First-principles data

When ordered Hf0.5Ti0.5Se2 (space group P21/m) (P21/m order with 25% unlike pairs) is calculated with SevenNet-0 (machine-learned potential), the formation energy is -1.13 eV per atom.
When Hf3V3C4 (space group P3m1) is calculated with r2SCAN+rVV10 (remark: doubtful: it includes the strain energy of another functional's geometry), the formation energy is -0.61 eV per atom.
When ordered CdSe0.375Te0.625 (space group Pm) (Pm order with 54% unlike pairs) is calculated with LAK (remark: doubtful: it includes the strain energy of another functional's geometry), the formation energy is -0.67 eV per atom.
When GdPtGe2 (space group Immm) is calculated with PBE+U, the formation energy is -0.85 eV per atom.
We ran SevenNet-0 (machine-learned potential) on 1T-chromium ditelluride (remark: doubtful: it includes the strain energy of another functional's geometry) and found that its formation energy is -0.26 eV per atom.
We ran DFT-PBEsol on LiFePO4 (space group Pnma) (remark: not the ground state) and found that its formation energy is -1.99 eV per atom. In the lab, LiFePO4 (Pnma) shows a formation enthalpy of -1616 kJ/mol (triphylite, 298 K).
When CuTi (space group Cmcm) is calculated with DFT-PBEsol, the formation energy is -0.04 eV per atom. Measurements on CuTi (P4/nmm) find a formation enthalpy of -19.2 kJ/mol (powder, high-temperature calorimetry).
We ran DFT (r2SCAN) on Sc2AlN3 (space group Immm) (remark: doubtful: it includes the strain energy of another functional's geometry) and found that its formation energy is -1.86 eV per atom.
We ran PW91 on Si3CGe2 (space group P3m1) and found that its formation energy is 0.34 eV per atom.
When cesium lead triiodide (space group Pnma) is calculated with PET-OMAD-S+D3(BJ) (machine-learned potential), the formation energy is -1.34 eV per atom. As measured, CsPbI3 (Pnma) has a formation enthalpy of -538.9 kJ/mol (solution calorimetry in DMSO).
When Zn3InAlO6 (space group R3m) is calculated with DFT-PBEsol, the formation energy is -1.90 eV per atom.
We ran DFT-PBE on ordered BaZr0.5Ti0.5O3 (space group Amm2) and found that its formation energy is -3.18 eV per atom.
When CoCu (space group Pmmn) is calculated with PET-OMat-S (machine-learned potential), the formation energy is 0.11 eV per atom.
When W7Ta (space group C2/m) is calculated with RPBE, the formation energy is -0.05 eV per atom.
When Sr2ScNbO6 (space group P4/mmm) is calculated with DFT-PBEsol, the formation energy is -3.16 eV per atom.
When MoSiC2 (space group P63mc) is calculated with DFT (LDA), the formation energy is 0.29 eV per atom.
We ran PET-OMat-S (machine-learned potential) on ScAlSi (space group P-6m2) and found that its formation energy is -0.44 eV per atom.
We ran DFT-PBEsol on ordered Ga0.5Al0.5As0.5P0.5 (space group I212121) and found that its formation energy is -0.43 eV per atom.
We ran SevenNet-l3i5 (machine-learned potential) on NbPCl (space group R3m) (remark: doubtful: it includes the strain energy of another functional's geometry) and found that its formation energy is -0.67 eV per atom.
When ordered K0.5Li0.5Ta0.5Nb0.5O3 (space group R3) is calculated with DFT-PBEsol, the formation energy is -2.66 eV per atom.
When In7As6Sb (space group I-4m2) is calculated with DFT-PBEsol, the formation energy is -0.17 eV per atom.
We ran PBE+D3(BJ) on SnZrGe2O8 (space group Pmm2) and found that its formation energy is -1.93 eV per atom.
When ordered Sn1.5Si0.5C (space group P3m1) is calculated with TPSS (remark: doubtful: it includes the strain energy of another functional's geometry), the formation energy is 0.38 eV per atom.
When Ta5NbN6 (space group Cm) is calculated with DFT-PBEsol (remark: doubtful: it includes the strain energy of another functional's geometry), the formation energy is -1.36 eV per atom.